Computed values

We ran r2SCAN on VRh (space group Cmmm) and found that its shear modulus G is 99.2 GPa and its tensile modulus is 260 GPa.
When TiV2Al (space group P42/mmc) is calculated with PBE, the magnetization M is 0.00 Bohr magnetons per atom.
We ran r2SCAN on Pb2O3 (space group P63) and found that its formation enthalpy is -0.93 eV atom⁻¹. In experiments on Pb2O3 (P21/c), the formation enthalpy is -491.7 kJ/mol (298 K).
When Zr2Cu (space group I4/mmm) is calculated with r2SCAN, the magnetization M is 0.00 Bohr magnetons per atom.
When Tl2SnS3 (space group C2/m) (start: HSE06) is calculated with GW (G₀W₀@HSE06), the theoretical bandgap is 2.16 eV. As measured, Tl2SnS3 (C2/m) has a band gap of 1.44 eV (monoclinic).
When BaTbAgS3 (space group C2/m) is calculated with the Hubbard-I limit (on PBEsol, with multiplets scaled to measurement), the valence state of the f-block ion (Hubbard-I limit) is 3 and the valence-band-to-f charge-transfer energy in the Hubbard-I approximation is 4.4 eV.
When CrC2O4·2H2O (space group I222) is calculated with r2SCAN+U+rVV10, the average volume per atom is 11.7 Å³ per atom.
We ran r2SCAN on CaLaPb (space group Pnma) and found that its density is 6.33 g/cm^3 and its atomization energy per atom is 3.60 eV atom⁻¹.
When LN-type ZnTiO3 is calculated with r2SCANh, the formation enthalpy is -2.67 eV atom⁻¹. When ZnTiO3 (R-3) is measured, the formation enthalpy is -309.1 kcal/mol (298 K).
We ran r2SCAN on Sr2FeRhO6 (space group R-3m) and found that its average volume per atom is 12.4 Å³ per atom.
We ran r2SCAN on CrTiS2 (space group P21/m) and found that its magnetization M is 0.00 Bohr magnetons per atom.
When Bi2Sn5I10 (space group R-3m) is calculated with r2SCAN+rVV10, the average volume per atom is 40.2 Å³ per atom.
We ran r2SCAN on WOsB2 (space group Pmc21) and found that its average volume per atom is 10.1 Å³ per atom.
We ran PBE on LaCuZn2 (space group Cmcm) and found that its average volume per atom is 19.5 Å³ per atom.
We ran r2SCAN+U on EuNi3Cu2 (space group P6/mmm) and found that its total-energy difference between valence configurations (trivalent minus divalent) is 0.04 eV per ion and its (V_divalent − V_trivalent)/V_divalent is 2.8 %.
We ran HSEsol on K2Li2TiS4 (space group Ccce) and found that its theoretical bandgap is 3.44 eV.
We ran r2SCAN+rVV10 on TlSbSe2 (space group P21/m) and found that its average volume per atom is 28.0 Å³ per atom. When TlSbSe2 (Cmmm) is measured, the volume is 28.21 Å³/atom (diffraction).
We ran HSE06 on BaLuCuSeS2 (space group Cmcm) and found that its formation enthalpy is -1.84 eV atom⁻¹.
When RhTeCl (space group P63/mmc) is calculated with r2SCAN+rVV10, the lowest zone-center optical phonon frequency is -9 1/cm and the highest phonon frequency at Γ with the non-analytical term correction is 270 1/cm.
We ran PBE on HfTa4VO3 (space group Pmmn) and found that its maximum atomic magnetic moment μ_max is 0.90 μB, its magnetisation μ_0M is 0.00 T, its magnitude of the spin polarization at the Fermi level is 0.0 % and its energy of the lowest non-ferromagnetic order relative to the ferromagnetic state is -42 meV per magnetic atom.
When Cs3Pr2AuTe4 (space group P-3m1) is calculated with PBE (remark: 4f levels left out), the theoretical E_g (direct) is 1.83 eV.
We ran r2SCAN on LaCr2Si2C (space group P4/mmm) and found that its formation enthalpy is -0.42 eV atom⁻¹.
When Pb2SeCl2 (space group P-3m1) is calculated with r2SCAN+rVV10, the magnetization M is 0.00 Bohr magnetons per atom.
When NiFeF5 (space group C2/m) is calculated with r2SCAN, the density is 4.21 g/cm^3 and the atomization energy per atom is 4.36 eV atom⁻¹.